compound, symmetry, system, observed, method, remark, result
Hf6Fe5Ni, No. 71, "(001) face, 19.8 Å slab", -, DFT-HSE06, -, electronic DOS in a window of about ±0.2 eV centered on the Fermi energy 0.482 states/eV per atom
Co2FeAl, Fm-3m, -, "CoFe0.5Al0.5 (Pm-3m): ordered moment 2.68 μB (film, 10 nm, for Fe, 300 K, XMCD sum rules)", MS-B86bl, -, electronic DOS in a window of about ±0.4 eV centered on the Fermi energy 0.267 states/eV per atom; near-E_F spin polarization 54.54 %; maximum site-projected spin moment 2.798 μB
FeRh5Ga4, No. 123, "(110) face, 8.4 Å slab", -, DFT-HSE06, -, electronic DOS in a window of about ±0.2 eV centered on the Fermi energy 0.324 states/eV per atom; near-E_F spin polarization -5.04 %; maximum site-projected spin moment 3.714 μB
Na2MnSiSe4, No. 81, "neutral antisite manganese on the sodium sublattice (Mn_Na) (site 1 of 3), simulation box of 32 atoms", -, DFT-r2SCAN, "doubtful: the moment doesn't fit the electron count, so bands are partly filled on this k-mesh", net spin magnetisation per cell 4.287 μB; maximum site-projected spin moment 4.382 μB
Y5PtZn4, No. 123, "(110) face, 7.5 Å slab", -, PET-OMAD-S (machine-learned potential), -, surface energy 1.05 J m-2
Cs2MgI4, I4/mmm, -, -, DFT-PBEsol, -, bulk modulus 13 GPa
PbSnSe2, No. 129, "(100) face, 8.5 Å slab", -, DFT-HSE06, -, CBM depth below vacuum 3.52 eV
Nb5VCoRh, No. 25, -, -, PET-OMat-S (machine-learned potential), -, bulk modulus 193 GPa
Tl2Cu2GeTe4, No. 42, -, -, HISS, -, theoretical E_g (direct) 0.984 eV
SrThBr6, No. 51, "sheet, 1-layer", -, HSE06+D3(BJ), -, ionization potential (IP) 7.42 eV
TiSi2-type titanium digermanide, -, "(110) face, 8.6 Å slab", -, HSE12, doubtful: it includes the strain energy of another functional's geometry, surface energy 1.77 J m-2
MnPdAl2, No. 123, "(110) face, 8.0 Å slab", -, vdW-DF-C09, -, vacuum work function 4.66 eV